Compound & Space group & lab value & Theory & Elastic constant C33 [GPa] & Elastic constant C44 [GPa] & Elastic constant C66 [GPa] \\
\hline
Bi2Ge3O9 & No. 176 & - & rVV10 & 79.2 & 25.6 & 39.7 \\
cubic perovskite strontium germanate & - & - & vdW-DF2 & 236 & 124 & 124 \\
fcc platinum & - & C44 76.5 GPa (fcc) & r²SCAN+rVV10 & 348 & 61.6 & 61.6 \\
antiferroelectric orthorhombic lead hafnate & - & - & rVV10 & 252 & 71.3 & 79.1 \\
Cs2W3O9(TeO3) & No. 173 & - & DFT-LDA & 64.6 & 20.4 & 57.4 \\
cubic cesium lead chloride & No. 221 & C44 5.04 GPa (by ultrasound) & BLYP & 41.7 & 5.2 & 5.2 \\
bismuth zinc oxyborate & No. 32 & - & revPBE+D3 & 172 & 55.9 & 44.6 \\
tetragonal dimolybdenum nitride & - & - & vdW-DF-cx & 417 & 57.3 & 156 \\